DFT results

* ZnMgY$_4$Se$_8$ (space group F$\bar{4}$3m, cubic): PBE v$_L$ (polycrystal) 4.208 km/s, transverse sound velocity v$_t$ of the polycrystalline aggregate 2.134 km/s, Debye temperature from elastic constants 235.0 K
* boron nitride (space group F$\bar{4}$3m, cubic): GFN1-xTB (tight binding) v$_L$ (polycrystal) 15.76 km/s, transverse sound velocity v$_t$ of the polycrystalline aggregate 10.13 km/s, Debye temperature from elastic constants 1835 K; vs lab value: longitudinal speed of sound = 16420 m/s, or 16.42 km/s (zinc blende, average calculated from measured elastic moduli), transverse speed of sound = 11200 m/s, or 11.2 km/s (zinc blende, orientational average, inelastic X-ray scattering), Debye temperature = 1700 K (zincblende)
* Al$_3$Ga$_2$P$_2$As$_3$ (space group Cm, monoclinic): PBEsol v$_L$ (polycrystal) 5.907 km/s, transverse sound velocity v$_t$ of the polycrystalline aggregate 3.363 km/s, Debye temperature from elastic constants 398.6 K
* Ga3Al3As3Sb2P (space group P31m): MACE-MPA-0+D3(BJ) (machine-learned potential) v$_L$ (polycrystal) 5.154 km/s, transverse sound velocity v$_t$ of the polycrystalline aggregate 2.735 km/s, Debye temperature from elastic constants 315.1 K
* Mo$_3$NbHf$_2$N$_6$ (space group P$\bar{6}$2m, hexagonal): PBEsol v$_L$ (polycrystal) 7.470 km/s, transverse sound velocity v$_t$ of the polycrystalline aggregate 4.354 km/s, Debye temperature from elastic constants 655.5 K
* GeSnSi2O8 (space group Immm): PBE v$_L$ (polycrystal) 8.613 km/s, transverse sound velocity v$_t$ of the polycrystalline aggregate 4.949 km/s, Debye temperature from elastic constants 771.0 K
* cubic cadmium sulfide (space group F$\bar{4}$3m, cubic): PBE v$_L$ (polycrystal) 4.062 km/s, transverse sound velocity v$_t$ of the polycrystalline aggregate 1.890 km/s, Debye temperature from elastic constants 213.2 K; vs lab value: CdS (hexagonal, P63mc): Debye temperature = 215 K; CdS (hexagonal, point group 6mm, P63mc): longitudinal speed of sound = 4500 m/s (single crystal, extensional mode), transverse speed of sound = 1800 m/s (single crystal, shear mode)
* In$_2$GaB$_3$Al$_2$P$_8$ (space group Pm, monoclinic): PET-MAD-S 1.6 (machine-learned potential) v$_L$ (polycrystal) 6.950 km/s, transverse sound velocity v$_t$ of the polycrystalline aggregate 4.085 km/s, Debye temperature from elastic constants 514.8 K
* GaInS$_2$ (space group Pmn2$_1$, orthorhombic): PBEsol v$_L$ (polycrystal) 3.779 km/s, transverse sound velocity v$_t$ of the polycrystalline aggregate 2.284 km/s, Debye temperature from elastic constants 271.1 K
* α-Sn (space group Fd-3m): GFN1-xTB (tight binding) v$_L$ (polycrystal) 3.768 km/s, transverse sound velocity v$_t$ of the polycrystalline aggregate 1.715 km/s, Debye temperature from elastic constants 177.0 K; vs lab value: Debye temperature = 210 K (gray, calorimetric, low-temperature limit); Sn (I41/amd): longitudinal speed of sound = 3380 m/s (293 K), transverse speed of sound = 1594 m/s (293 K)
* GaAlIn4P6 (space group P1): PET-OMAD-S (machine-learned potential) v$_L$ (polycrystal) 5.113 km/s, transverse sound velocity v$_t$ of the polycrystalline aggregate 2.759 km/s, Debye temperature from elastic constants 319.7 K
* zinc-blende ZnS (space group F$\bar{4}$3m, cubic): PBEsol v$_L$ (polycrystal) 5.459 km/s, transverse sound velocity v$_t$ of the polycrystalline aggregate 2.861 km/s, Debye temperature from elastic constants 356.1 K; vs lab value: longitudinal speed of sound = 5.38 km/s (sphalerite, isotropic polycrystalline average), transverse speed of sound = 2.56 km/s (sphalerite, mean value for mineral), Debye temperature = 315 K (zincblende)
* Lu2AlGaO6 (space group R3): r2SCAN v$_L$ (polycrystal) 5.782 km/s, transverse sound velocity v$_t$ of the polycrystalline aggregate 3.249 km/s, Debye temperature from elastic constants 490.0 K
* c-silicon: LDA v$_L$ (polycrystal) 8.641 km/s, transverse sound velocity v$_t$ of the polycrystalline aggregate 5.125 km/s, Debye temperature from elastic constants 622.6 K; vs lab value: longitudinal speed of sound = 9 km/s (cubic), transverse speed of sound = 5.5 km/s, Debye temperature = 645 K (single crystal, 280 K)
* rock-salt HfN (space group Fm-3m): SevenNet-l3i5 (machine-learned potential) v$_L$ (polycrystal) 5.517 km/s, transverse sound velocity v$_t$ of the polycrystalline aggregate 2.935 km/s, Debye temperature from elastic constants 430.4 K; vs lab value: Debye temperature = 421 K (B1, calorimetric, computed per mole of metal atoms only, low-temperature specific heat)
* rock-salt lead selenide: SCAN v$_L$ (polycrystal) 3.395 km/s, transverse sound velocity v$_t$ of the polycrystalline aggregate 1.916 km/s, Debye temperature from elastic constants 206.2 K; vs lab value: longitudinal speed of sound = 3220 m/s (NaCl type), transverse speed of sound = 1760 m/s, or 1.76 km/s (NaCl type), Debye temperature = 138 K (cubic, single crystal)
* Cs2BrCl (space group Fm-3m): PBEsol v$_L$ (polycrystal) 2.580 km/s, transverse sound velocity v$_t$ of the polycrystalline aggregate 1.447 km/s, Debye temperature from elastic constants 145.3 K
* Cu3VSeS3 (space group R3m): PBE v$_L$ (polycrystal) 4.160 km/s, transverse sound velocity v$_t$ of the polycrystalline aggregate 2.398 km/s, Debye temperature from elastic constants 289.1 K
* NiPd (space group Pmmn, orthorhombic): PBE v$_L$ (polycrystal) 4.964 km/s, transverse sound velocity v$_t$ of the polycrystalline aggregate 2.396 km/s, Debye temperature from elastic constants 338.5 K
* Zn$_3$Hg$_3$Se$_3$TeS$_2$ (space group P31m, trigonal): r²SCAN+D3(BJ) v$_L$ (polycrystal) 3.557 km/s, transverse sound velocity v$_t$ of the polycrystalline aggregate 1.723 km/s, Debye temperature from elastic constants 196.7 K
* L12 lanthanum tristannide (space group Pm$\bar{3}$m, cubic): rev-vdW-DF2 v$_L$ (polycrystal) 3.429 km/s, transverse sound velocity v$_t$ of the polycrystalline aggregate 1.810 km/s, Debye temperature from elastic constants 196.2 K; vs lab value: Debye temperature = 205 K (calorimetric, experimental value quoted from Bucher et al.)
* 3C-SiC (space group F-43m): GFN1-xTB (tight binding) v$_L$ (polycrystal) 11.46 km/s, transverse sound velocity v$_t$ of the polycrystalline aggregate 6.819 km/s, Debye temperature from elastic constants 1002 K; vs lab value: longitudinal speed of sound = 11.2 km/s (cubic), Debye temperature = 1200 K (3C, quoted as acoustic-phonon Debye temperature, approximate); SiC (phase not stated): transverse speed of sound = 7485 m/s (ceramic)
* Li3NbTe3S (space group R3m): PBE v$_L$ (polycrystal) 2.311 km/s, transverse sound velocity v$_t$ of the polycrystalline aggregate 1.323 km/s, Debye temperature from elastic constants 135.3 K
* aluminum nitride (space group F$\bar{4}$3m, cubic): PBE v$_L$ (polycrystal) 10.49 km/s, transverse sound velocity v$_t$ of the polycrystalline aggregate 6.102 km/s, Debye temperature from elastic constants 914.3 K; vs lab value: AlN (P63mc): longitudinal speed of sound = 10800 m/s; AlN (wurtzite, P63mc): transverse speed of sound = 6333 m/s, Debye temperature = 1150 K